At the DFT (PBEsol) level, CdHg2SeTe2 (P3m1) shows a formation energy from the elements of -0.23 eV atom⁻¹.

At the HISS level, V2SSe2Te (P3m1) shows a net spin moment of 0.44 μ_B/atom.

At the DFT (PBEsol) level, MgCd2S3 (P-3m1) (biaxial ε∥ = +4.5%, (0001) plane) shows an E(ε) − E(0) of 31.61 meV/atom and an average in-plane normal stress (+ tensile, − compressive) of 5.643 GPa.

At the DFT (PBEsol) level, Ta3Mn (Cmmm) (on the lattice of W3Mn) (remark: without LO-TO splitting) shows a top zone-centre optical mode of 286 cm⁻¹.

At the DFT-LDA level, LaCoC2 (Amm2) shows a DOS within ~0.2 eV of EF of 0.396 states/eV per atom and a Fermi-surface average of vF of 2.078 10⁵ m/s.

Experiment gives unstrained Ba2InO3F (P4/nmm) a band gap of 4.28 eV (powder, diffuse reflectance). According to r2SCAN meta-GGA, Ba2InO3F (P4/nmm) (biaxial ε∥ = -2%, (001) plane) has a calculated Eg of 2.85 eV.

According to DFT (PBEsol), HgF2 (Pnma) (remark: doubtful) has a static dielectric constant of 16.8.

At the HSE03+SOC level, AgGeBi (P3m1) shows a lowest zone-center optical phonon frequency (negative if imaginary) of 44.90 cm⁻¹.

At the PET-OMat-S (machine-learned potential) level, Ag2LiSb (P6_3/mmc) shows a formation energy from the elements of -0.18 eV atom⁻¹.

According to DFT (PBEsol), Zn2Pb3Te5 (I-4m2) (on the lattice of Zn2Hg3Te5) (remark: without LO-TO splitting) has a top zone-centre optical mode of 231 cm⁻¹.

At the r2SCAN meta-GGA level, Mg2PbO4 (Fd-3m) (remark: doubtful: two programs disagree under PBEsol) shows a mh* (harmonic average over directions) of 0.561 m_e.

According to HISS+SOC, InAlP2 (I-42d) (biaxial ε∥ = +1.5%, (001) plane) has a lowest zone-center optical phonon frequency (negative if imaginary) of 94.42 cm⁻¹.

According to DFT (PBEsol), MgZn3Se2Te2 (P3m1) (remark: doubtful) has a c-axis lattice thermal conductivity at room temperature of 4.865 W/m-K.

According to DFT (PBEsol), Ca6ZrSe8 (Fm-3m) has a mh* (harmonic average over directions) of 0.462 m_e, a G_VRH of 29.97 GPa, a Young's modulus (Voigt–Reuss–Hill average) of 73.76 GPa, a C11 of 101.5 GPa and a C12 of 17.73 GPa.

At the rVV10 level, InGa3TeSe2S (Cm) shows a formation energy from the elements of -0.50 eV atom⁻¹.

At the MACE-MPA-0 (machine-learned potential) level, In5P2As3 (I-4m2) shows a compression modulus of 59 GPa.

At the r2SCAN+rVV10 level, full-Heusler MnCo2Al (biaxial ε∥ = -1.2%, (111) plane) shows a volume of 11.0 Å³ per atom.

According to r2SCAN meta-GGA, Bi2In2S5O (P1) (remark: without LO-TO splitting) has a top zone-centre optical mode of 470 cm⁻¹.

According to PET-OMAD-S+D3(BJ) (machine-learned potential), CsKCa2As2 (P4mm) has a volume of 32.2 Å³ per atom.

At the HSEsol level, K2Te5 (C2/m) shows a calculated minimum direct energy gap of 0.931 eV.

At the r2SCAN meta-GGA level, InAl4N5 (I-4m2) (remark: doubtful) shows a mh* (harmonic average over directions) of 0.805 m_e.

At the HSE06 hybrid DFT level, Ba2SiO4 (I4/mmm) shows a calculated minimum direct energy gap of 4.728 eV.

According to SevenNet-l3i5 (machine-learned potential), Na2PbGeSe4 (Cm) (biaxial ε∥ = +1.5%, (010) plane) (remark: without LO-TO splitting) has a top zone-centre optical mode of 255 cm⁻¹.

According to PET-OMat-S (machine-learned potential), BaIrNiCu (R3m) has a volume of 21.4 Å³ per atom.

In the lab, unstrained Al4CO4 (Cmc21) shows a volume of 12.46 Å³/atom (diffraction). According to HSE06 hybrid DFT, Al4CO4 (Cmc2_1) (+0.75% axial strain in the [001] direction) has a volume of 12.4 Å³ per atom.

According to DFT-LDA, Sr3Mg3N2Sb2 (Fmmm) (remark: doubtful: the cell and its end members may not have kept one structure) has a mixing enthalpy with respect to Pm-3m Sr3NSb and Pm-3m Mg3NSb of 55.66 meV/atom.

Experiment gives unstrained TaN (ε, hexagonal, P-62m) a band gap of 0 eV (a metal, no gap). At the GW (G0W0 from HSE06) level, TaN (I4_1md) (biaxial ε∥ = +2.4%, (001) plane) shows a calculated Eg of 1.10 eV.

At the r2SCAN meta-GGA level, PbZn3O4 (P-4m2) shows a volume of 13.7 Å³ per atom.

According to DFT (PBEsol), Cd4HgSeTe4 (I-4) (+2.4% axial strain in the [110] direction) has a calculated Eg of 0.25 eV.

According to r2SCAN0, Al3PSb2 (P3m1) (at 1.5 gigapascals) has a calculated Eg of 1.98 eV.

According to r2SCAN meta-GGA, In4AlP3Sb2 (Imm2) (at 8 gigapascals) has a calculated Eg of 0.79 eV.

At the WC level, Ti2VC2Si (P6_3mc) shows a DOS within ~0.4 eV of EF of 0.408 states/eV per atom.